Simulation summary

When intermetallic Rh2PdZn3 (P4/mmm) (at a pressure of 12 GPa) is calculated with DFT-r2SCAN, the near-Fermi-level density of states (DOS, window half-width ≈ 0.2 eV) is 0.338 states/eV per atom. When Sc2SiTe (R3m) is calculated with DFT-r2SCAN, the near-Fermi-level density of states (DOS, window half-width ≈ 0.2 eV) is 0.211 states/eV per atom, the ⟨v_F⟩ is 4.140 10⁵ m/s, the Drude ħω_p (rms average over x, y and z) is 2.066 eV, the in-plane Drude plasma frequency is 1.831 eV, the c-axis Drude plasma frequency is 2.468 eV and the bulk resistivity × MFP, directional mean is 57.64 10⁻¹⁶ Ω m². When Sr2Pt2In (Immm) is calculated with DFT-r2SCAN, the near-Fermi-level density of states (DOS, window half-width ≈ 0.2 eV) is 0.521 states/eV per atom, the Drude ħω_p (rms average over x, y and z) is 3.984 eV and the bulk resistivity × MFP, directional mean is 18.91 10⁻¹⁶ Ω m². When TiAu3 (P4/mmm) is calculated with AM05, the near-Fermi-level density of states (DOS, window half-width ≈ 0.2 eV) is 0.754 states/eV per atom and the ⟨v_F⟩ is 4.659 10⁵ m/s. We ran OFR2 on Ti2AuNiAl2 (P-6m2) and found that its near-Fermi-level density of states (DOS, window half-width ≈ 0.2 eV) is 0.889 states/eV per atom. We ran DFT-PBEsol on WVGe2Si2 (C2/m) and found that its near-Fermi-level density of states (DOS, window half-width ≈ 0.2 eV) is 0.352 states/eV per atom, its Voigt–Reuss–Hill shear modulus is 152.8 GPa, its aggregate Young's modulus Y (VRH) is 361.0 GPa, its Drude ħω_p (rms average over x, y and z) is 3.706 eV, its bulk resistivity × MFP, directional mean is 16.92 10⁻¹⁶ Ω m² and its Poisson's ratio (Hill) is 0.181. When C15 TiCo2 (Fd-3m) (+3% biaxial strain in the (110) plane) is calculated with DFT-HSE06, the near-Fermi-level density of states (DOS, window half-width ≈ 0.2 eV) is 0.829 states/eV per atom, the energy relative to the unstrained structure is 16.36 meV atom⁻¹ and the mean in-plane normal stress in the tension-positive convention is 8.817 GPa. We ran DFT-r2SCAN on Ag5Pd (R32) and found that its near-Fermi-level density of states (DOS, window half-width ≈ 0.2 eV) is 0.265 states/eV per atom. When TiSi2-type TiGe2 is calculated with LDA (VWN), the near-Fermi-level density of states (DOS, window half-width ≈ 0.2 eV) is 0.372 states/eV per atom. When intermetallic SnCu (P6/mmm) is calculated with DFT-r2SCAN, the near-Fermi-level density of states (DOS, window half-width ≈ 0.2 eV) is 0.388 states/eV per atom, the Drude ħω_p (rms average over x, y and z) is 6.274 eV, the in-plane Drude plasma frequency is 6.305 eV, the c-axis Drude plasma frequency is 6.211 eV, the bulk resistivity × MFP, directional mean is 11.86 10⁻¹⁶ Ω m² and the in-plane ρλ product is 11.71 10⁻¹⁶ Ω m². We ran PBEsol+SOC on intermetallic ZrCo3Al2 (P4/mmm) and found that its near-Fermi-level density of states (DOS, window half-width ≈ 0.2 eV) is 0.586 states/eV per atom. We ran SCAN+rVV10 on Ga2Al2AsN3 (P3m1) and found that its near-Fermi-level density of states (DOS, window half-width ≈ 0.2 eV) is 0.145 states/eV per atom. We ran rVV10 on Sn3Se4Te2 (P-3m1) (under uniaxial strain of +0.8% in the [11-20] direction) (remark: doubtful: it relaxed to a cell whose proportions differ from the given one's by over 8%) and found that its near-Fermi-level density of states (DOS, window half-width ≈ 0.2 eV) is 0.393 states/eV per atom, its energy relative to the unstrained structure is 0.257 meV atom⁻¹ and its uniaxial stress σ (positive in tension) is 0.346 GPa. When intermetallic Co7Ga (Fm-3m) is calculated with DFT (LDA), the near-Fermi-level density of states (DOS, window half-width ≈ 0.2 eV) is 1.577 states/eV per atom, the spin polarization P close to the Fermi level is -65.62 % and the max. atomic spin moment m_s is 1.436 μ_B. We ran DFT (LDA) on intermetallic Mo2Ru (I4/mmm) and found that its near-Fermi-level density of states (DOS, window half-width ≈ 0.2 eV) is 1.223 states/eV per atom and its ⟨v_F⟩ is 4.234 10⁵ m/s. We ran N12 on SrRhGe3 (I4mm) (at 5 GPa) and found that its near-Fermi-level density of states (DOS, window half-width ≈ 0.2 eV) is 0.332 states/eV per atom. When barium germanide (BaGe2) (P-3m1) is calculated with DFT-r2SCAN, the near-Fermi-level density of states (DOS, window half-width ≈ 0.2 eV) is 0.096 states/eV per atom. When SnSeTe (P3m1) is calculated with DFT-HSE06, the near-Fermi-level density of states (DOS, window half-width ≈ 0.2 eV) is 0.462 states/eV per atom and the ⟨v_F⟩ is 6.840 10⁵ m/s. When yttrium zirconium scandium phosphide (Y2ZrScP2) (Immm) (biaxial ε_∥ = +1.6%, (001) plane) is calculated with DFT-PBEsol, the near-Fermi-level density of states (DOS, window half-width ≈ 0.2 eV) is 1.116 states/eV per atom, the energy relative to the unstrained structure is 6.024 meV atom⁻¹ and the mean in-plane normal stress in the tension-positive convention is 2.815 GPa. We ran WC on lanthanum titanium gallium carbide (LaTi2GaC) (P4/mmm) and found that its near-Fermi-level density of states (DOS, window half-width ≈ 0.2 eV) is 0.971 states/eV per atom, its spin polarization P close to the Fermi level is 8.11 % and its max. atomic spin moment m_s is 0.103 μ_B. When fluorite-type LaH2 (Fm-3m) (+2% biaxial strain in the (110) plane) is calculated with HISS, the near-Fermi-level density of states (DOS, window half-width ≈ 0.2 eV) is 0.247 states/eV per atom, the ⟨v_F⟩ is 6.574 10⁵ m/s, the energy relative to the unstrained structure is 5.460 meV atom⁻¹ and the mean in-plane normal stress in the tension-positive convention is 2.852 GPa. When intermetallic Nb5Fe (P4/mmm) (biaxially strained by +1.6% in the (001) plane, cell otherwise fixed) is calculated with DFT (LDA), the near-Fermi-level density of states (DOS, window half-width ≈ 0.2 eV) is 0.984 states/eV per atom, the spin polarization P close to the Fermi level is 1.82 %, the max. atomic spin moment m_s is 0.699 μ_B, the energy relative to the unstrained structure is 11.51 meV atom⁻¹ and the mean in-plane normal stress in the tension-positive convention is 6.865 GPa. As measured, MnSb2 (Pnnm) has an ordered moment of 2.7 μB (for Mn, 4 K, powder neutron diffraction). When MnSb2 (Pnnm) is calculated with DFT-r2SCAN, the near-Fermi-level density of states (DOS, window half-width ≈ 0.2 eV) is 0.547 states/eV per atom, the spin polarization P close to the Fermi level is -64.08 % and the max. atomic spin moment m_s is 2.398 μ_B. When intermetallic Y2InCu3 (P4mm) (fixed Y2AgCu3 cell) is calculated with DFT-r2SCAN, the near-Fermi-level density of states (DOS, window half-width ≈ 0.2 eV) is 0.461 states/eV per atom, the Drude ħω_p (rms average over x, y and z) is 3.989 eV, the in-plane Drude plasma frequency is 4.346 eV, the c-axis Drude plasma frequency is 3.155 eV, the bulk resistivity × MFP, directional mean is 15.88 10⁻¹⁶ Ω m² and the in-plane ρλ product is 13.46 10⁻¹⁶ Ω m². When intermetallic HfRuFe4 (F-43m) is calculated with TM, the near-Fermi-level density of states (DOS, window half-width ≈ 0.2 eV) is 0.950 states/eV per atom, the spin polarization P close to the Fermi level is -11.79 % and the max. atomic spin moment m_s is 2.099 μ_B. When D019 Co3W (-3% [0001] uniaxial strain, lateral dimensions fixed) is calculated with r²SCAN+rVV10, the near-Fermi-level density of states (DOS, window half-width ≈ 0.2 eV) is 0.552 states/eV per atom, the spin polarization P close to the Fermi level is -3.81 %, the max. atomic spin moment m_s is 0.487 μ_B, the energy relative to the unstrained structure is 13.60 meV atom⁻¹ and the uniaxial stress σ (positive in tension) is -14.59 GPa. We ran DFT-PBEsol on hafnium tungsten nitride (Hf2WN3) (I4/mmm) and found that its near-Fermi-level density of states (DOS, window half-width ≈ 0.2 eV) is 0.433 states/eV per atom, its Voigt–Reuss–Hill shear modulus is 116.2 GPa, its aggregate Young's modulus Y (VRH) is 308.7 GPa, its elastic modulus C11 is 517.5 GPa, its elastic modulus C12 is 298.4 GPa and its elastic modulus C13 is 110.6 GPa. When intermetallic TiCuAl2 (P4/mmm) is calculated with DFT-PBEsol, the near-Fermi-level density of states (DOS, window half-width ≈ 0.2 eV) is 0.458 states/eV per atom, the ⟨v_F⟩ is 4.598 10⁵ m/s, the Voigt–Reuss–Hill shear modulus is 80.43 GPa, the aggregate Young's modulus Y (VRH) is 198.8 GPa, the elastic modulus C11 is 212.7 GPa and the elastic modulus C12 is 77.68 GPa. When VRu2Zn (P4/mmm) (at 8 GPa) is calculated with vdW-DF3-opt2, the near-Fermi-level density of states (DOS, window half-width ≈ 0.2 eV) is 0.657 states/eV per atom and the ⟨v_F⟩ is 3.602 10⁵ m/s. When intermetallic La2IrNi2 (Immm) is calculated with DFT-PBEsol, the near-Fermi-level density of states (DOS, window half-width ≈ 0.2 eV) is 0.872 states/eV per atom, the Voigt–Reuss–Hill shear modulus is 20.97 GPa, the aggregate Young's modulus Y (VRH) is 59.10 GPa, the Drude ħω_p (rms average over x, y and z) is 3.586 eV, the bulk resistivity × MFP, directional mean is 12.83 10⁻¹⁶ Ω m² and the Poisson's ratio (Hill) is 0.409. When MgYAlGe2 (P3m1) is calculated with DFT-r2SCAN, the near-Fermi-level density of states (DOS, window half-width ≈ 0.2 eV) is 0.126 states/eV per atom, the Drude ħω_p (rms average over x, y and z) is 1.695 eV, the in-plane Drude plasma frequency is 1.853 eV, the bulk resistivity × MFP, directional mean is 72.36 10⁻¹⁶ Ω m² and the in-plane ρλ product is 57.02 10⁻¹⁶ Ω m². We ran DFT-HSE06 on TiVW6 (P4/mmm) (remark: doubtful: the average over energy may be far from the value at the Fermi level itself, and can even change the other way) and found that its near-Fermi-level density of states (DOS, window half-width ≈ 0.2 eV) is 0.505 states/eV per atom.